Calculated properties

formula & space group & experimental value & functional & average volume per atom [A^3/atom] \\
\hline
Al2SbAs & P-4m2 & - & DFT-PBE & 26.7 \\
VCoNiSi3 & R3m, No. 160 & - & PET-OMat-S (machine-learned potential) & 13.2 \\
Pt2Mo-type VNi2 & - & volume 11.57 Å³/atom (diffraction) & PET-OMat-S (machine-learned potential) & 11.4 \\
corundum (Al2O3) & - & volume 8.48 Å³/atom (diffraction) & DFT-PBE & 8.8 \\
RhCuAl4 & I422, No. 97 & - & DFT-PBEsol & 14.9 \\
Cd2SeS & P-4m2, No. 115 & - & SCAN & 26.9 \\
TaNi3 & Pmmn, No. 59 & volume 12.22 Å³/atom (diffraction) & PET-OMat-S (machine-learned potential) & 12.3 \\
Th3Co3SnPb2 & Amm2 & - & PET-OMat-S (machine-learned potential) & 22.0 \\